Simulation summary

| formula | space group | case | measured | theory | remark | result |
|---|---|---|---|---|---|---|
| ordered Si0.5Sn0.5 | #51 | -0.75% (001) biaxial strain | - | PET-MAD-S 1.6 (machine-learned potential) | - | volume 26.8 Å³/atom |
| ordered Sb2S1.5Te1.5 | #12 | - | - | optB88-vdW | - | formation energy -0.19 eV/atom |
| CuAlO2 | I-42d | - | CuAlO2 (R-3m): volume 10.04 Å³/atom (diffraction) | vdW-DF-cx | - | volume 11.0 Å³/atom |
| WNbS4 | #8 | +2% (100) biaxial strain, out-of-plane dimension fixed | - | LDA | - | density of states within about 0.2 eV of the Fermi level 0.425 states/eV per atom |
| BaGd2Se4 | Pnma | - | - | PBE+U | - | formation energy -2.24 eV/atom |
| Sn2Ge2P2IBr | - | two-dimensional structure, -1.5% in-plane biaxial strain | - | HSE | - | calculated smallest direct gap 1.472 eV |
| Gd4Os7Ge6 | Im-3m | - | - | PBE+U | - | net magnetic moment 1.59 μB/atom |
| Fe | #139 | +2% (001) biaxial strain, out-of-plane dimension fixed | - | EAM (force field) | doubtful | energy relative to the unstrained cell 3.246 meV/atom; mean in-plane stress, positive in tension 2.248 GPa |
| epsilon-FeSi | P213 | +2% biaxial strain in the (111) plane | - | LDA | - | energy relative to the unstrained cell 13.20 meV/atom; mean in-plane stress, positive in tension 9.738 GPa |
| MoZrN2 | #166 | +0.75% (10-10) biaxial strain | - | GGA-PBE | - | strain normal to the (10-10) plane -0.820 % |
| Ni2MnCo3Fe2 | #47 | - | - | rVV10 | - | net magnetic moment 1.68 μB/atom |
| YInN2 | R-3m | - | - | SevenNet-l3i5 (machine-learned potential) | - | volume 13.8 Å³/atom |
| Sb2STe2 | #160 | +1.5% (0001) biaxial strain | - | PBE+D3(BJ) | - | energy relative to the unstrained cell 3.108 meV/atom; mean in-plane stress, positive in tension 1.150 GPa |
| ScYN2 | #123 | - | - | MACE-MPA-0 (machine-learned potential) | - | bulk modulus 184 GPa |
| GeSb2S4 | #160 | at a pressure of 6 GPa | - | rVV10 | without LO-TO splitting | highest zone-center phonon frequency 305 cm-1 |
| Ag3LiO2 | #72 | +2% (001) biaxial strain | unstrained Ag3LiO2 (Ibam): volume 14.10 Å³/atom (diffraction) | SevenNet-l3i5+D3(BJ) (machine-learned potential) | - | volume 14.4 Å³/atom |
| CuAu-ordered Ga2PAs | P-4m2 | +0.5% biaxial strain in the (001) plane | - | GGA-PBE | doubtful | mean electronic relative permittivity 13.08 |
| HgRu2Si | #123 | -1.2% uniaxial deformation along [110] | - | GGA-PBE | - | density of states within about 0.2 eV of the Fermi level 1.070 states/eV per atom; mean Fermi velocity 3.160 10⁵ m/s |
| TaNbMoP3 | P-6 | - | - | PET-OMAD-S (machine-learned potential) | - | shear modulus (Hill average) 110.4 GPa; Young's modulus (Hill average) 278.9 GPa; elastic constant C11 269.4 GPa; elastic constant C12 121.3 GPa; elastic constant C13 158.7 GPa; elastic constant C33 398.7 GPa |
| SnO2 | #181 | - | SnO2 (rutile, P42/mnm): band gap 3.8 eV (powder, UV-vis-NIR diffuse reflectance) | PBEsol+D3 | - | calculated smallest direct gap 1.685 eV |
| SnF4 | I4/mmm | -1.6% biaxial strain in the (001) plane | - | HSE06@PBE | - | calculated band gap 5.59 eV |
| Ti5Te2Se2 | #12 | -3.6% (100) biaxial strain | - | PET-OMAD-S (machine-learned potential) | - | volume 18.1 Å³/atom |
| wurtzite CdSe | - | - | hole mass 0.6 m_e, shear modulus 15.3 GPa, Young's modulus 42 GPa, C11 70.46 GPa (hexagonal, single crystal, 298 K), C12 46.1 GPa | PBE+D3 | - | hole mass (harmonic mean over directions) 0.187 m_e; shear modulus (Hill average) 13.05 GPa; Young's modulus (Hill average) 35.98 GPa; elastic constant C11 67.64 GPa; elastic constant C12 43.42 GPa |
| NbFeSn2O6 | #123 | at a pressure of 6 GPa | - | GGA-PBEsol | - | lattice constant a 3.895 Å; density 6.872 g/cm³; longest distance from Fe to its first shell of neighbours 1.947 Å |
| Ga2InB3N6 | #156 | - | - | PET-MAD-S 1.6 (machine-learned potential) | - | volume 9.2 Å³/atom |
| Ni | - | - | ordered moment 0.6 μB (for Ni, reduced to saturation at 0 K), plasma energy 4.9 eV; Ni (Fm-3m): product of resistivity and mean free path 18.3 10⁻¹⁶ Ω m² (film, 295 K, by Fuchs' model, Fuchs-Sondheimer fit of resistivity against thickness) | revPBE | - | density of states within about 0.2 eV of the Fermi level 1.580 states/eV per atom; mean Fermi velocity 2.960 10⁵ m/s; spin polarisation near the Fermi level -78.71 %; largest spin moment on one atom 0.671 μB; Drude plasma energy (mean over directions) 7.261 eV; resistivity times mean free path, ρλ (mean over directions) 4.021 10⁻¹⁶ Ω m² |
| W3MoSi8 | C2/m | - | - | GGA-PBEsol | - | density of states within about 0.4 eV of the Fermi level 0.124 states/eV per atom |
| SnHf2GeO8 | #71 | at a pressure of 5 GPa | - | GGA-PBEsol | - | volume 11.4 Å³/atom |
| W7Ru | #229 | -1.6% uniaxial deformation along [111] | - | GGA-PBEsol | - | volume 15.4 Å³/atom |
| SnVS2Se2 | - | two-dimensional structure, uniaxial strain of +1.5% in the sheet plane, transverse to the shortest primitive vector, no Poisson relaxation | - | AM05 | - | density of states within about 0.2 eV of the Fermi level 0.503 states/eV per atom; spin polarisation near the Fermi level 53.28 %; largest spin moment on one atom 0.918 μB |
| NbTaNa2O6 | #83 | +2% (001) biaxial strain | - | GGA-PBE | - | volume 12.7 Å³/atom |
| ZrMnRbF7 | #63 | - | - | r²SCAN | - | net magnetic moment 0.50 μB/atom |